First-principles data

Ag$_6$ReCl$_{12}$ (No. 148) | r2SCAN+rVV10 | V/N: 22.9 Å3/atom
Ca2Ag4In3 (Cmce) | r2SCAN | V/N: 22.9 Å3/atom
PdAuSn$_2$ (No. 164) | r2SCAN | V/N: 21.3 Å3/atom
KNa2NpO4 (Fmmm) | r2SCAN+U | V/N: 14.3 Å3/atom
Ca$_3$Rh$_3$Zn (No. 63) | r2SCAN | V/N: 20.9 Å3/atom
Mg$_3$Zn$_8$Al (No. 160) | r2SCAN | V/N: 15.8 Å3/atom
BaLa$_2$In$_6$ (No. 191) | r2SCAN | V/N: 29.8 Å3/atom
MgZrRh (P4/nmm) | r2SCAN | V/N: 18.2 Å3/atom
La6P3Se2S (C2/m) | r2SCAN+rVV10 | V/N: 27.4 Å3/atom
Li$_3$MnSb$_4$O$_{12}$ (No. 1) | r2SCAN+U | V/N: 11.0 Å3/atom
RuZn$_2$Al (No. 71) | r2SCAN | V/N: 13.5 Å3/atom
Y3Ir8Cu (R3m) | r2SCAN | V/N: 17.4 Å3/atom
RaSi(PO$_4$)$_2$ (No. 12) | r2SCAN | V/N: 12.9 Å3/atom
Pt3Au2Ga2 (R-3m) | r2SCAN | V/N: 16.5 Å3/atom
Ru2AlSb (Fm-3m) | r2SCAN | V/N: 14.9 Å3/atom
BaTi$_4$Se$_8$ (No. 166) | r2SCAN+rVV10 | V/N: 27.0 Å3/atom
Mg$_3$RuPd$_2$Ga$_3$ (No. 189) | r2SCAN | V/N: 16.1 Å3/atom
PuPt4Ag (F-43m) | r2SCAN | V/N: 18.0 Å3/atom
V$_4$Mo$_4$Cr (No. 139) | r2SCAN | V/N: 14.1 Å3/atom
Ti$_2$FeGe$_2$ (No. 12) | r2SCAN | V/N: 15.1 Å3/atom
La$_2$Ni$_2$Sn (No. 65) | r2SCAN | V/N: 22.9 Å3/atom
Ni$_2$PtGe (No. 140) | r2SCAN | V/N: 12.6 Å3/atom
C25H32F6NO2PRu (P1) | r2SCAN+rVV10 | V/N: 8.8 Å3/atom
Y$_3$RuRh$_2$ (No. 123) | r2SCAN | V/N: 19.8 Å3/atom
Rb$_4$CrNp$_3$S$_8$ (No. 166) | r2SCAN+rVV10 | V/N: 26.8 Å3/atom
La3NiPt (C2/m) | r2SCAN | V/N: 27.5 Å3/atom
La$_4$AsPSe$_2$ (No. 10) | r2SCAN+rVV10 | V/N: 28.3 Å3/atom
CaMnN$_2$ (No. 62) | r2SCAN | V/N: 12.7 Å3/atom
Cs3La2BiSe6 (C2/m) | r2SCAN+rVV10 | V/N: 35.0 Å3/atom
dithallium tritelluride (Tl$_2$Te$_3$) (No. 15) | r2SCAN+rVV10 | V/N: 33.4 Å3/atom [experiment: Tl2Te3 (Cc): volume 32.91 Å³/atom (diffraction)]
TiCu$_4$ZnIn$_2$ (No. 123) | r2SCAN | V/N: 14.8 Å3/atom
MgPd9Sn2 (P4/mmm) | r2SCAN | V/N: 15.8 Å3/atom